Computed values

| Crystal | Symmetry | Case | experiment | Method | Remark | Result |
|---|---|---|---|---|---|---|
| SbAsTe3 | #11 | - | - | PET-OMat-S (machine-learned potential) | - | polycrystalline shear modulus in the Voigt-Reuss-Hill approximation 10.44 GPa; VRH-averaged elastic modulus E 26.68 GPa; polycrystalline Poisson's ratio ν (Hill average) 0.278; polycrystalline longitudinal sound velocity 2.422 km/s; transverse elastic wave velocity in the polycrystal 1.343 km/s; Debye temperature from elastic constants 138.5 K |
| MgNa2SiSe4 | I-42m | - | - | PET-OMat-S (machine-learned potential) | - | polycrystalline shear modulus in the Voigt-Reuss-Hill approximation 6.78 GPa; VRH-averaged elastic modulus E 18.97 GPa; C11 39.33 GPa; C12 30.32 GPa; C13 21.85 GPa; C33 52.69 GPa |
| TaSi3C4 | #38 | - | - | SevenNet-0 (machine-learned potential) | - | polycrystalline shear modulus in the Voigt-Reuss-Hill approximation 82.36 GPa; VRH-averaged elastic modulus E 215.3 GPa; polycrystalline Poisson's ratio ν (Hill average) 0.307; polycrystalline longitudinal sound velocity 7.184 km/s; transverse elastic wave velocity in the polycrystal 3.793 km/s; Debye temperature from elastic constants 561.6 K |
| AgCdSbS4 | #5 | C2-ordered | - | MACE-MPA-0 (machine-learned potential) | doubtful: it relaxed to a cell whose proportions differ from the given one's by over 8% | polycrystalline shear modulus in the Voigt-Reuss-Hill approximation 6.40 GPa; VRH-averaged elastic modulus E 16.67 GPa; largest normal-mode wavenumber at the simulation cell's Brillouin-zone center 347.5 cm^-1; E − E(I-4 ordering) 153.9 meV per atom; polycrystalline Poisson's ratio ν (Hill average) 0.302; polycrystalline longitudinal sound velocity 2.324 km/s |
| Na2TaBiS6 | #148 | - | - | MACE-MPA-0 (machine-learned potential) | - | polycrystalline shear modulus in the Voigt-Reuss-Hill approximation 8.37 GPa; VRH-averaged elastic modulus E 23.18 GPa; polycrystalline Poisson's ratio ν (Hill average) 0.386; polycrystalline longitudinal sound velocity 3.174 km/s; transverse elastic wave velocity in the polycrystal 1.370 km/s; Debye temperature from elastic constants 161.1 K |
| FePdS2 | #187 | - | - | MACE-MPA-0 (machine-learned potential) | - | polycrystalline shear modulus in the Voigt-Reuss-Hill approximation 21.07 GPa; VRH-averaged elastic modulus E 58.46 GPa; C11 85.76 GPa; C12 65.04 GPa; C13 65.44 GPa; C33 315.8 GPa |
| Na2ZnTiTe4 | #82 | - | - | PET-OMat-S (machine-learned potential) | - | polycrystalline shear modulus in the Voigt-Reuss-Hill approximation 5.85 GPa; VRH-averaged elastic modulus E 16.10 GPa; C11 33.60 GPa; C12 19.02 GPa; C13 18.74 GPa; C33 21.45 GPa |
| CsRuO3 | #14 | - | - | PBEsol | not the ground state | polycrystalline shear modulus in the Voigt-Reuss-Hill approximation 9.41 GPa; VRH-averaged elastic modulus E 24.80 GPa; polycrystalline Poisson's ratio ν (Hill average) 0.318; polycrystalline longitudinal sound velocity 2.760 km/s; transverse elastic wave velocity in the polycrystal 1.427 km/s; Debye temperature from elastic constants 174.5 K |
| BaPdPO6 | #149 | - | - | PBEsol | - | polycrystalline shear modulus in the Voigt-Reuss-Hill approximation 46.52 GPa; VRH-averaged elastic modulus E 123.0 GPa; C11 224.2 GPa; C12 108.4 GPa; C13 63.91 GPa; C33 151.2 GPa |
| Ga7P2As2Sb3 | R3m | - | - | MACE-MPA-0 (machine-learned potential) | - | polycrystalline shear modulus in the Voigt-Reuss-Hill approximation 28.33 GPa; VRH-averaged elastic modulus E 72.61 GPa; C11 96.42 GPa; C12 35.31 GPa; C13 30.19 GPa; C33 114.6 GPa |
| CaPbTe2 | #123 | using the CaSnTe2 cell parameters | - | vdW-DF-cx | doubtful: the differences between the cells may be largely numerical noise or rounding | polycrystalline shear modulus in the Voigt-Reuss-Hill approximation 22.58 GPa; VRH-averaged elastic modulus E 58.10 GPa; C11 81.06 GPa; C12 50.62 GPa; C13 6.42 GPa; C33 119.3 GPa |
| AgHg2GaS4 | I-42m | - | - | PET-MAD-S 1.6 (machine-learned potential) | - | polycrystalline shear modulus in the Voigt-Reuss-Hill approximation 16.51 GPa; VRH-averaged elastic modulus E 45.25 GPa; C11 74.79 GPa; C12 53.33 GPa; C13 51.44 GPa; C33 64.57 GPa |
| Mg3HgTeSe3 | Imm2 | - | - | PET-OMat-S (machine-learned potential) | - | polycrystalline shear modulus in the Voigt-Reuss-Hill approximation 14.00 GPa; VRH-averaged elastic modulus E 37.67 GPa; largest normal-mode wavenumber at the simulation cell's Brillouin-zone center 291.9 cm^-1; E − E(R3m ordering) 2.946 meV per atom; polycrystalline Poisson's ratio ν (Hill average) 0.345; polycrystalline longitudinal sound velocity 3.634 km/s |
| K2CdGe | #63 | using the K2CdSn cell parameters | - | SevenNet-0 (machine-learned potential) | - | polycrystalline shear modulus in the Voigt-Reuss-Hill approximation 5.15 GPa; VRH-averaged elastic modulus E 12.62 GPa; polycrystalline Poisson's ratio ν (Hill average) 0.226; polycrystalline longitudinal sound velocity 2.267 km/s; transverse elastic wave velocity in the polycrystal 1.349 km/s; Debye temperature from elastic constants 131.5 K |
| TiGeSe4O12 | #2 | - | - | MACE-MPA-0 (machine-learned potential) | - | polycrystalline shear modulus in the Voigt-Reuss-Hill approximation 18.78 GPa; VRH-averaged elastic modulus E 44.96 GPa; polycrystalline Poisson's ratio ν (Hill average) 0.197; polycrystalline longitudinal sound velocity 3.664 km/s; transverse elastic wave velocity in the polycrystal 2.250 km/s; Debye temperature from elastic constants 295.7 K |
| KBiSTe | R3m | - | - | r2SCAN | - | polycrystalline shear modulus in the Voigt-Reuss-Hill approximation 19.34 GPa; VRH-averaged elastic modulus E 48.68 GPa; C11 65.01 GPa; C12 20.30 GPa; C13 20.87 GPa |
| La2ScAg | #139 | - | - | PET-OMat-S (machine-learned potential) | - | polycrystalline shear modulus in the Voigt-Reuss-Hill approximation 20.28 GPa; VRH-averaged elastic modulus E 51.98 GPa; C11 63.22 GPa; C12 30.10 GPa; C13 30.31 GPa; C33 50.93 GPa |
| MgAg2GeSe4 | #1 | - | - | PET-MAD-S 1.6 (machine-learned potential) | - | polycrystalline shear modulus in the Voigt-Reuss-Hill approximation 13.31 GPa; VRH-averaged elastic modulus E 36.47 GPa; largest normal-mode wavenumber at the simulation cell's Brillouin-zone center 288.4 cm^-1; E − E(I-4 ordering) 19.63 meV per atom; polycrystalline Poisson's ratio ν (Hill average) 0.370; polycrystalline longitudinal sound velocity 3.579 km/s |
| Zn5CdS2Se4 | #1 | - | - | Stillinger-Weber (force field) | - | polycrystalline shear modulus in the Voigt-Reuss-Hill approximation 33.03 GPa; VRH-averaged elastic modulus E 86.06 GPa; polycrystalline Poisson's ratio ν (Hill average) 0.303; polycrystalline longitudinal sound velocity 4.827 km/s; transverse elastic wave velocity in the polycrystal 2.568 km/s; Debye temperature from elastic constants 302.0 K |
| Nb5Pb | #65 | - | - | PET-MAD-S 1.6 (machine-learned potential) | - | polycrystalline shear modulus in the Voigt-Reuss-Hill approximation 40.31 GPa; VRH-averaged elastic modulus E 110.3 GPa; polycrystalline Poisson's ratio ν (Hill average) 0.368; polycrystalline longitudinal sound velocity 4.438 km/s; transverse elastic wave velocity in the polycrystal 2.029 km/s; Debye temperature from elastic constants 255.2 K |
| NaHgS | #12 | using the NaHgSe cell parameters | - | PET-MAD-S 1.6 (machine-learned potential) | - | polycrystalline shear modulus in the Voigt-Reuss-Hill approximation 7.54 GPa; VRH-averaged elastic modulus E 18.68 GPa; polycrystalline Poisson's ratio ν (Hill average) 0.239; polycrystalline longitudinal sound velocity 2.116 km/s; transverse elastic wave velocity in the polycrystal 1.239 km/s; Debye temperature from elastic constants 133.4 K |
| V3IrN | #221 | - | - | MACE-MPA-0 (machine-learned potential) | - | polycrystalline shear modulus in the Voigt-Reuss-Hill approximation 88.56 GPa; VRH-averaged elastic modulus E 234.8 GPa; C11 368.4 GPa; C12 151.9 GPa; C44 77.41 GPa; polycrystalline Poisson's ratio ν (Hill average) 0.325 |
| RuAg7 | #139 | - | - | MACE-MPA-0 (machine-learned potential) | - | polycrystalline shear modulus in the Voigt-Reuss-Hill approximation 35.48 GPa; VRH-averaged elastic modulus E 95.07 GPa; largest normal-mode wavenumber at the simulation cell's Brillouin-zone center 162.8 cm^-1; polycrystalline Poisson's ratio ν (Hill average) 0.340; polycrystalline longitudinal sound velocity 3.783 km/s; transverse elastic wave velocity in the polycrystal 1.863 km/s |
| RbGaBiH | #156 | - | - | SG4 | - | polycrystalline shear modulus in the Voigt-Reuss-Hill approximation 13.12 GPa; VRH-averaged elastic modulus E 33.02 GPa; C11 58.50 GPa; C12 20.98 GPa; C13 10.92 GPa; C33 24.67 GPa |
| La2Sc3GaN6 | #6 | - | - | PET-OMAD-S (machine-learned potential) | - | polycrystalline shear modulus in the Voigt-Reuss-Hill approximation 78.52 GPa; VRH-averaged elastic modulus E 200.2 GPa; polycrystalline Poisson's ratio ν (Hill average) 0.275; polycrystalline longitudinal sound velocity 6.472 km/s; transverse elastic wave velocity in the polycrystal 3.608 km/s; Debye temperature from elastic constants 508.7 K |
| InGa3PNSb2 | #25 | - | - | PET-OMAD-S (machine-learned potential) | - | polycrystalline shear modulus in the Voigt-Reuss-Hill approximation 23.58 GPa; VRH-averaged elastic modulus E 63.60 GPa; polycrystalline Poisson's ratio ν (Hill average) 0.349; empirical-model Hv 3.561 GPa; polycrystalline longitudinal sound velocity 4.218 km/s; transverse elastic wave velocity in the polycrystal 2.033 km/s |
| Fe4Ga3Ge | R3 | - | - | MACE-MPA-0 (machine-learned potential) | - | polycrystalline shear modulus in the Voigt-Reuss-Hill approximation 39.90 GPa; VRH-averaged elastic modulus E 109.1 GPa; C11 185.5 GPa; C12 115.4 GPa; C13 108.2 GPa; C33 199.4 GPa |
| Co3NP | #63 | - | - | MACE-MPA-0 (machine-learned potential) | - | polycrystalline shear modulus in the Voigt-Reuss-Hill approximation 41.19 GPa; VRH-averaged elastic modulus E 111.0 GPa; polycrystalline Poisson's ratio ν (Hill average) 0.348; polycrystalline longitudinal sound velocity 4.773 km/s; transverse elastic wave velocity in the polycrystal 2.307 km/s; Debye temperature from elastic constants 364.3 K |
| Rb5RhTeO2 | #123 | - | - | r2SCAN | - | polycrystalline shear modulus in the Voigt-Reuss-Hill approximation 10.53 GPa; VRH-averaged elastic modulus E 27.18 GPa; C11 38.61 GPa; C12 8.19 GPa; C13 13.33 GPa; C33 51.47 GPa |
| TiCoCu | I4mm | - | - | MACE-MPA-0 (machine-learned potential) | - | polycrystalline shear modulus in the Voigt-Reuss-Hill approximation 65.66 GPa; VRH-averaged elastic modulus E 174.8 GPa; ΔE relative to Cmcm 25.98 meV per atom; polycrystalline Poisson's ratio ν (Hill average) 0.331 |
| SnGe2SiS8 | #81 | - | - | MACE-MPA-0 (machine-learned potential) | - | polycrystalline shear modulus in the Voigt-Reuss-Hill approximation 14.13 GPa; VRH-averaged elastic modulus E 34.84 GPa; C11 39.09 GPa; C12 1.89 GPa; C13 20.52 GPa; C33 42.89 GPa |
| wurtzite CdSe | P63mc | - | shear modulus 15.29 GPa (polycrystal, 295 K, from pulse-echo speeds of sound), Young's modulus 42 GPa, Poisson's ratio 0.37, longitudinal speed of sound 3.86 km/s (300 K), transverse speed of sound 1.622 km/s (polycrystal, 295 K, ultrasonic pulse-echo) | LDA | - | polycrystalline shear modulus in the Voigt-Reuss-Hill approximation 15.12 GPa; VRH-averaged elastic modulus E 41.74 GPa; polycrystalline Poisson's ratio ν (Hill average) 0.380; polycrystalline longitudinal sound velocity 3.699 km/s; transverse elastic wave velocity in the polycrystal 1.625 km/s |